First-principles data

orthorhombic MgY₃N (Pmmm); optPBE-vdW; average volume per atom: 23.7 Å³ per atom
monoclinic AgAlTe₂O₈ (C2/m); DFT (PBEsol); average volume per atom: 14.4 Å³ per atom
rhombohedral SiGe (R3̄m); PET-OMat-S (machine-learned potential); average volume per atom: 22.0 Å³ per atom
cubic Pt₄Al₃GaGe₄ (P4̄3m); HSE06 hybrid DFT; average volume per atom: 17.4 Å³ per atom
Heusler ScCo₂Sn; HSE06 hybrid DFT (remark: doubtful); average volume per atom: 16.3 Å³ per atom [experiment: volume = 14.81 Å³/atom (diffraction)]
PbCdSn2Te4 (Pmmm); r2SCAN+rVV10; average volume per atom: 31.2 Å³ per atom
tetragonal IrPt₅ (P4/mmm); MACE-MPA-0 (machine-learned potential); average volume per atom: 15.5 Å³ per atom
cubic Li₂HgSe (Fm3̄m); vdW-DF; average volume per atom: 20.1 Å³ per atom
orthorhombic Zr₂Co₂Sn (Cmmm); HSE06 hybrid DFT (remark: doubtful: it relaxed to a cell whose proportions differ from the given one's by over 8%); average volume per atom: 17.2 Å³ per atom
orthorhombic NbVPt₈ (Cmmm); PET-OMat-S (machine-learned potential); average volume per atom: 15.6 Å³ per atom
cubic Ti₂CoIn (F4̄3m); DFT (PBEsol); average volume per atom: 15.3 Å³ per atom
monoclinic TaWRu₄Pt₂ (C2/m); rVV10; average volume per atom: 15.3 Å³ per atom
ZrPt2S2Te4 (P3m1), +0.75% biaxial strain in the (0001) plane; rVV10; average volume per atom: 25.3 Å³ per atom
Zr2Co (I4/mcm); MS1; average volume per atom: 18.3 Å³ per atom [experiment: volume = 18.62 Å³/atom (diffraction)]
Cd4SnS5 (I4/mmm), at 0.5 GPa; DFT (PBEsol); average volume per atom: 20.3 Å³ per atom
ilmenite-type ZnSnO₃ (R3̄); DFT (PBEsol); average volume per atom: 11.4 Å³ per atom
tetragonal TiMo₄Al₃ (I4/mmm); DFT (PBEsol); average volume per atom: 15.1 Å³ per atom
monoclinic Ba₂OBrI (C2/m); r2SCAN+D4; average volume per atom: 38.3 Å³ per atom
tetragonal MgLu₃Y₂ (P4/mmm); HSE06 hybrid DFT; average volume per atom: 30.4 Å³ per atom
Nb3Mo3CuAl (Pmm2); PET-OMat-S (machine-learned potential); average volume per atom: 16.2 Å³ per atom
cubic Hf₄O (Pm3̄m); MACE-MPA-0 (machine-learned potential); average volume per atom: 18.0 Å³ per atom
cubic YZrCu₂ (Fm3̄m); SevenNet-l3i5 (machine-learned potential); average volume per atom: 19.1 Å³ per atom
YPtPdIn (F-43m); DFT (PBEsol); average volume per atom: 18.8 Å³ per atom
CuI (C2/m); optB88-vdW; average volume per atom: 31.5 Å³ per atom [experiment: CuI (F-43m): volume = 29.08 Å³/atom (diffraction)]